DFT results

Within SevenNet-0 (machine-learned potential), the rubidium cesium telluride RbCsTe in P4/nmm is found to have a volume of 53.9 Å³/atom.
Within DFT-r2SCAN, the Au-Ni-Ga compound Au2NiGa in P4/mmm (lattice fixed to that of Ir2NiGa) (remark: without LO-TO splitting) is found to have a highest zone-center phonon frequency of 263 cm-1.
Within HSE06+D3(BJ), InGa3TeSe2S in Cm is found to have a bulk modulus of 34 GPa.
Ga2InPAs2 in I-4m2 was studied in optB88-vdW, where its calculated smallest direct gap equals 0.242 eV.
Within MS0, GaMo4GeC2 in P-6m2 is found to have a density of states within about 0.2 eV of the Fermi level of 0.494 states/eV per atom.
chalcopyrite InAgTe2 (under 0.5 GPa pressure) was studied in DFT-HSE06, where its calculated band gap equals 1.01 eV. Experiment gives InAgTe2 (I-42d) at ambient pressure a band gap of 0.96 eV.
Within DFT-HSE06, TiHf2CN2 in I4/mmm (lattice fixed to that of Hf2ZrCN2) is found to have a calculated band gap of 0.00 eV.
Within vdW-DF-cx, the potassium silver selenide KAgSe in P4/nmm is found to have a calculated band gap of 0.46 eV.
Within DFT-HSE06, Ba2PtH4 in I4/mmm is found to have a calculated smallest direct gap of 2.547 eV.
the W-Ru-Ni compound WRuNi2 in P4/mmm was studied in HISS, where its calculated band gap equals 0.00 eV.
Within PET-MAD-S 1.6 (machine-learned potential), CaAl2C2 in P-3m1 is found to have an elastic constant C44 of 103.2 GPa, a Poisson's ratio (Hill average) of 0.168, a longitudinal speed of sound in a polycrystal of 9.432 km/s, a transverse speed of sound in a polycrystal of 5.960 km/s and an elastic Debye temperature of 828.2 K.
the rubidium magnesium phosphide RbMgP in P4/nmm was studied in PBEsol+D3, where its volume equals 25.4 Å³/atom.
Within MS0, Sr3MgAg2 in P4/mmm is found to have a formation energy of -0.17 eV/atom.
Within DFT-PBEsol, ordered In0.2Ga0.4Al0.4P in I-4m2 (lattice fixed to that of InGa2Al2As5) is found to have a calculated smallest direct gap of 0.947 eV.
V2Se3Te in P-6m2 (on the lattice of Mo2Se3Te) was studied in SCAN+rVV10, where its net magnetic moment equals 0.34 μB/atom.
Within DFT-PBEsol, MgSrC2O6 in R-3 ((0001) plane strained biaxially by +2%, remaining dimensions unchanged) is found to have a calculated smallest direct gap of 5.173 eV.
the vanadium selenide VSe2 in P63/mmc (lattice fixed to that of VS2) was studied in rVV10, where its density of states within about 0.2 eV of the Fermi level equals 0.492 states/eV per atom, its spin polarisation near the Fermi level equals -24.03 % and its largest spin moment on one atom equals 0.701 μB.
Within DFT (LDA), the lithium scandium rhodium antimonide LiScRhSb in F-43m is found to have a volume of 15.7 Å³/atom.
Within WC, KNa2CuO2 in I4/mmm is found to have a volume of 16.3 Å³/atom.
the calcium bromide CaBr2 in Fm-3m was studied in PET-MAD-S 1.6+D3(BJ) (machine-learned potential), where its volume equals 29.6 Å³/atom. Experiment gives CaBr2 (Pnnm) a volume of 32.74 Å³/atom (diffraction).
elpasolite AlKCs2F6 was studied in DFT-r2SCAN, where its bulk modulus equals 43 GPa.
Within DFT-r2SCAN, eta-Sn4Au in Ccce (ε_[100] = +1.6%, uniaxial) is found to have a longest distance from Sn to its first shell of neighbours of 3.067 Å and a mean transverse strain of -0.603 %.
the rubidium aluminum indium iodide RbAlIn2I6 in R3 was studied in DFT-r2SCAN, where its volume equals 44.6 Å³/atom.
Within DFT (LDA), Li2TeBr6 in P-31m is found to have a volume of 25.2 Å³/atom.